SnSe2O6 (Pa-3); GGA-PBE; computed energy gap 2.7 eV
VHf2N3 (P21/m), non-spin-polarized; LDA; computed energy gap 0.0 eV
TiSiC2 (P-4m2); GGA-PBE; computed energy gap 0.4 eV
BaZnCO3F2 (P63/m), +3% biaxial strain in the (10-10) plane; GGA-PBEsol; computed energy gap 4.7 eV
FeNi2Ge (P4/mmm), -1% biaxial strain in the (001) plane; LDA (remark: not the ground state); computed energy gap 0.0 eV
ZrGeSi2O8 (C2/m), +1.6% equibiaxial strain in (001); GW (G0W0 from PBE); computed energy gap 4.9 eV
wurtzite AlP (P63mc); GW (G0W0 from PBE); computed energy gap 2.8 eV [measured: AlP (F-43m): band gap 2.45 eV (300 K, indirect)]
SnHf2GeO8 (Cmmm), +0.5% equibiaxial strain in (001); HSE06@PBE; computed energy gap 3.8 eV
ZnCdSe2 (P3m1), pressurized to 6 GPa; PBE0@PBE; computed energy gap 2.6 eV [measured: ZnCdSe2 (alloy, F-43m) at ambient pressure: band gap 2.1 eV (experimental value quoted from Adachi's 2009 compilation)]
CrLuO3 (Pnma); PBE0 (remark: not the ground state); computed energy gap 5.0 eV
HgMnBa2S4 (P4/mmm), ferromagnetic configuration; HSE03; computed energy gap 0.0 eV
Zn2Cd3Se5 (R3m), under biaxial strain of +1.5% in the (11-20) plane, other dimensions fixed; WC; computed energy gap 0.5 eV [measured: Cd0.6Zn0.4Se (alloy, hexagonal wurtzite, P63mc): band gap 2.2 eV (film, 300 K, optical transmission)]
TiSrO3 (R3m), +2.25% equibiaxial strain in (11-20); LDA (remark: doubtful: the cells may differ in a second way, such as a distortion that only some of them made, so their differences needn't come from the stated change); computed energy gap 1.8 eV [measured: unstrained TiSrO3 (cubic perovskite, Pm-3m): band gap 3.2 eV]
hexagonal Laves phase Fe2Ti, -1.5% equibiaxial strain in (0001); AM05; computed energy gap 0.0 eV
Mg4PCl5 (P-62m); optB88-vdW; computed energy gap 2.8 eV
Mg3CdO4 (P3m1); HSE; computed energy gap 2.6 eV
Ta2TiC3 (P-3m1), -3.6% uniaxial strain along [0001]; GGA-PBEsol; computed energy gap 0.0 eV
InGa3O6 (Cm); HSE06@PBE; computed energy gap 3.2 eV [measured: (In0.25Ga0.75)2O3 (alloy): band gap 4.55 eV (PLD film)]
SnMgO2 (P-6m2), constrained to the MgZnO2 lattice; HSE; computed energy gap 0.0 eV
Ge3Si5 (Pm); HSEsol; computed energy gap 0.8 eV
CoAuSe2 (R3m); GGA-PBE; computed energy gap 0.0 eV
4H-Ge (P63/mmc), -4.5% equibiaxial strain in (0001); PBE0; computed energy gap 1.1 eV
Al4YPr (F-43m); GGA-PBE; computed energy gap 0.0 eV
H2NiO2 (P-3m1), +1.5% equibiaxial strain in (0001); HSE; computed energy gap 4.6 eV [measured: H2NiO2 (P-3m1): optical gap 3.7 eV (approximate, p-type, discharged electrode material, optical absorption)]
Sc2In2Al3N7 (Cm), -1.5% biaxial strain in the (001) plane; PW91 (remark: doubtful: the cells may differ in a second way, such as a distortion that only some of them made, so their differences needn't come from the stated change); computed energy gap 2.2 eV
Sc2InAlO6 (P-6m2), at 16 GPa; HSE; computed energy gap 4.7 eV
Cr3Zr4N7 (C2/m), -3% axial strain in the [100] direction; HSE; computed energy gap 0.0 eV
ZnMnO2 (P3m1), +1.6% axial strain in the [1-100] direction; PBE+U (remark: not the ground state); computed energy gap 0.0 eV
monoclinic AlGaO3 (C2/m), -1% equibiaxial strain in (001); PBE0@PBE; computed energy gap 6.0 eV [measured: AlGaO3 (alloy, R-3c): band gap 6.45 eV (film, XPS energy-loss onset)]
TiO2 (P42/nmc); GGA-PBE; computed energy gap 2.6 eV [measured: TiO2 (phase not stated): band gap 3.1 eV (298 K)]
Ca3P2 (P-3m1), -1% axial strain in the [11-20] direction; GLLB-SC; computed energy gap 2.4 eV
O2-type CoLiO2; HSE; computed energy gap 4.2 eV